DFT results

YbCo2 (Fd-3m), +3% biaxial strain in the (001) plane, other dimensions held | PBEsol+SOC (remark: 4f moments left out) | net magnetic moment μ: 0.9 μB/atom
ordered Mg<sub>0.75</sub>Zn<sub>0.25</sub>Se (P-43m, No. 215), at 10 GPa | GGA-PBEsol | volume per atom: 22 Å^3/atom
Zr<sub>2</sub>GeS<sub>5</sub>Te (Cm, No. 8) | HSE (remark: doubtful: it includes the strain energy of another functional's geometry) | heat of formation: -1.1 eV/atom
Hf2Ru (I4/mmm) | vdW-DF3-opt1 | volume per atom: 18 Å^3/atom
Cr3Si (Pm-3n), -3.6% biaxial strain in the (110) plane, other dimensions held | DFT-LDA | electronic density of states near the Fermi level (within about 0.2 eV): 0.579 states/eV per atom | total energy per atom referenced to zero strain: 66.46 meV atom⁻¹ | average in-plane stress (tensile positive): -29.35 GPa
LiRu2Si (Fm-3m), on the lattice of LiCo2Si | HSE (remark: without LO-TO splitting) | top zone-centre optical mode: 657 1/cm
Si<sub>5</sub>C (P3m1, No. 156), (0001) plane strained biaxially by -0.8% | r²SCAN | (0001) out-of-plane strain: 0.332 %
monoclinic BaBiO<sub>3</sub> (C2/m, No. 12) | MS-PBEl | volume per atom: 17 Å^3/atom [experiment: volume 16.51 Å³/atom (diffraction)]
ZrW2N3 (Cm) | GGA-PBEsol | isotropic aggregate V<sub>P</sub>: 6.797 km/s | transverse acoustic velocity v<sub>T</sub> in polycrystalline form: 3.881 km/s | elastic Debye temperature θ<sub>D</sub>: 584.2 K
InSbV<sub>2</sub>O<sub>8</sub> (P2, No. 3) | r²SCAN (remark: without LO-TO splitting) | top zone-centre optical mode: 928 1/cm
CsKHgO<sub>2</sub> (I4mm, No. 107), fixed CsRbHgO<sub>2</sub> cell | HSE | average nearest-neighbor distance ⟨d<sub>NN</sub>⟩: 2.318 Å | K-site bond length averaged over the 5 nearest neighbours: 3.045 Å
CoPS (Pmn2<sub>1</sub>, No. 31), ε_[100] = +2%, uniaxial | r²SCAN | volume per atom: 14 Å^3/atom
V2Ru (I4/mmm) | r²SCAN (remark: without LO-TO splitting) | top zone-centre optical mode: 368 1/cm
K2SnSe3 (P-1), -1.5% biaxial strain in the (001) plane | r²SCAN (remark: without LO-TO splitting) | top zone-centre optical mode: 267 1/cm
Pd<sub>3</sub>NiSi<sub>2</sub> (P-4m2, No. 115) | PET-OMat-S (machine-learned potential) | lowest zone-center optical phonon frequency (negative if imaginary): 108.0 1/cm
ScMo<sub>5</sub> (C2/m, No. 12), (001) plane strained biaxially by -0.75% | r²SCAN | lowest zone-center optical phonon frequency (negative if imaginary): 145.7 1/cm
Na<sub>2</sub>YKI<sub>5</sub>Br (P1, No. 1), fixed Na<sub>2</sub>YAgI<sub>5</sub>Br cell | HSE | lowest zone-center optical phonon frequency (negative if imaginary): 32.87 1/cm
Zn<sub>3</sub>Sb<sub>6</sub>SeS<sub>2</sub> (Cm, No. 8) | rVV10 (remark: doubtful: it relaxed to a cell whose proportions differ from the given one's by over 8%) | heat of formation: -0.3 eV/atom
Hf4AgZn (P4/mmm) | HSE | electronic density of states near the Fermi level (within about 0.2 eV): 0.388 states/eV per atom
Hf<sub>2</sub>Ga (I4/mmm, No. 139), fixed Ti<sub>2</sub>Ga cell | optB86b-vdW | calculated energy gap: 0.0 eV [experiment: unstrained Hf2Ga (C16 (Al2Cu type), I4/mcm): band gap 0 eV (a metal, no gap)]
Hf<sub>2</sub>Au<sub>3</sub> (P4/nmm, No. 129) | GGA-PBEsol | lowest zone-center optical phonon frequency (negative if imaginary): 43.91 1/cm
spinel CdIn2O4 (Fd-3m) | MACE-MPA-0+D3(BJ) (machine-learned potential) | heat of formation: -1.7 eV/atom
MgGa<sub>2</sub>S<sub>2</sub>Te<sub>2</sub> (C2, No. 5) | HSE (remark: without LO-TO splitting) | top zone-centre optical mode: 327 1/cm
RbSbTe2 (R3m) | r²SCAN | electron effective mass: 0.16 m₀